Simulation summary

Compound & Symmetry & Case & Method & Remark & Result & experiment \\
\hline
Sn3PbTe4 & Pm-3m & - & HSE06 & - & density 6.808 g/cm³; mean distance to the nearest neighbour 3.199 Å; lattice constant a 6.398 Å; mean distance from Pb to its 6 nearest neighbours 3.199 Å; mean distance from Sn to its 6 nearest neighbours 3.199 Å & - \\
Hg$_{2}$Cd$_{2}$Se$_{2}$STe & Pm & - & PBEsol+D3(BJ) & - & energy of mixing from Cd2Hg2Se3Te and Cd2Hg2S3Te in the Pm structure 1.946 meV/atom & - \\
Zr3NbAg2 & P4/mmm & - & MACE-MPA-0 (machine-learned potential) & - & volume 20.8 Å³ per atom & - \\
BaZnO2 & P3121 & - & LDA & - & volume 16.1 Å³ per atom & volume 17.00 Å³/atom (diffraction) \\
L10 FePt & P4/mmm & - & LDA & without LO-TO splitting & top optical phonon 245 cm⁻¹ & - \\
RhNbGe & F$\bar{4}$3m & - & vdW-DF-cx & - & volume 17.5 Å³ per atom & - \\
Al$_{2}$Ga$_{3}$N$_{4}$P & R3m & biaxially strained by +1% in the (10$\bar{1}$0) plane, cell otherwise fixed & PET-OMAD-S (machine-learned potential) & - & lowest optical phonon at the zone centre (negative if imaginary) 72.17 cm⁻¹ & - \\
Cs2MoO2S2 & C2/c & -1.2% biaxial strain in the (001) plane & r2SCAN & - & longest distance from Cs to its first shell of neighbours 3.087 Å; strain normal to the (001) plane 0.734 % & - \\
AuLiH$_{2}$ & R$\bar{3}$m & +1.5% uniaxial strain parallel to [0001] & B1WC & - & calculated band gap 1.05 eV & - \\
silicon diselenide & I$\bar{4}$2d & (001) biaxial strain, ε = +3.6% & r2SCAN & - & lattice constant a 6.098 Å; lattice constant c 8.816 Å; density 3.769 g/cm³; mean distance to the nearest neighbour 2.293 Å; shortest distance from Se to its first shell of neighbours 2.293 Å; longest distance from Se to its first shell of neighbours 2.293 Å & unstrained SiSe2 (Ibam): density 3.65 g/cm³ \\
GaGeBi & R$\bar{3}$m & - & LDA & - & bulk modulus 51 GPa & - \\
CsRbTe & P4/nmm & - & PBEsol & - & hole mass (harmonic mean over directions) 1.420 m_e; shear modulus (Hill average) 4.94 GPa; Young's modulus (Hill average) 12.82 GPa; elastic constant C11 16.46 GPa; elastic constant C12 4.44 GPa & - \\
rhombohedral barium titanate & R3m & - & HSE06 & - & calculated band gap 4.13 eV & BaTiO3 (tetragonal, P4mm): band gap 3.2 eV (approximate) \\
OsNb$_{11}$ & Immm & under 6 GPa & PBEsol & - & volume 16.6 Å³ per atom & - \\
CdBeGeS3O & P1 & -1% biaxial strain in the (010) plane & mBJ & - & calculated smallest direct gap 3.417 eV & - \\
ordered Cs$_{0.5}$Rb$_{0.5}$I & P$\bar{6}$m2 & - & r2SCAN & - & mean electronic relative permittivity 2.646; long-wavelength refractive index (mean over directions) 1.627; birefringence (extraordinary less ordinary index) 0.043 & - \\